[r2SCAN] CoO3V [C2/m, monoclinic]: calculated bandgap energy = 0.84 eV
[r²SCAN+rVV10] CsCuTe4 [P212121]: magnetic moment = 0.00 μB per atom
[r²SCAN+rVV10] CsCuSe3Y [Cmcm, orthorhombic] (remark: the magnetic order is undecided): magnetic moment = 0.00 μB per atom
[r²SCAN+D4] GaTe2Y [P-3m1, trigonal]: E_f = -1.02 eV per atom
[r²SCAN+rVV10] orthorhombic SiAs2 [Pbam]: E_f = -0.10 eV per atom [measured: formation enthalpy = -11.1 kJ/mol (298 K, direct synthesis drop calorimetry)]
[r2SCAN] Pt3Sn4 [P63/mmc]: ΔE vs. competing phases = 46 meV atom⁻¹
[HSE06] defect chalcopyrite ZnGa2S4 [I-4]: calculated smallest valence-to-conduction band separation at the same k-point = 3.55 eV
[r²SCAN+rVV10] CaCr2O4 [Fd-3m, cubic]: atomic volume = 11.6 A^3/atom [measured: CaCr2O4 (Pmmn): volume = 11.79 Å³/atom (diffraction)]
[r2SCAN] Bi2Cl2F2O [C2/m, monoclinic]: density ρ = 6.44 g/cm^3, ΔE vs. competing phases = 36 meV atom⁻¹, atomization energy per atom = 3.46 eV per atom
[DD-r²SCANH] ordered Na0.8Li0.2F [R-3m, rhombohedral]: calculated bandgap energy = 13.32 eV
[r²SCAN+U] ordered MnBr0.5Cl1.5 [P21, monoclinic]: density ρ = 3.43 g/cm^3, ΔE vs. competing phases = 29 meV atom⁻¹
[r²SCAN+rVV10] Cl2NbO4U [P21/m, monoclinic]: magnetic moment = 0.00 μB per atom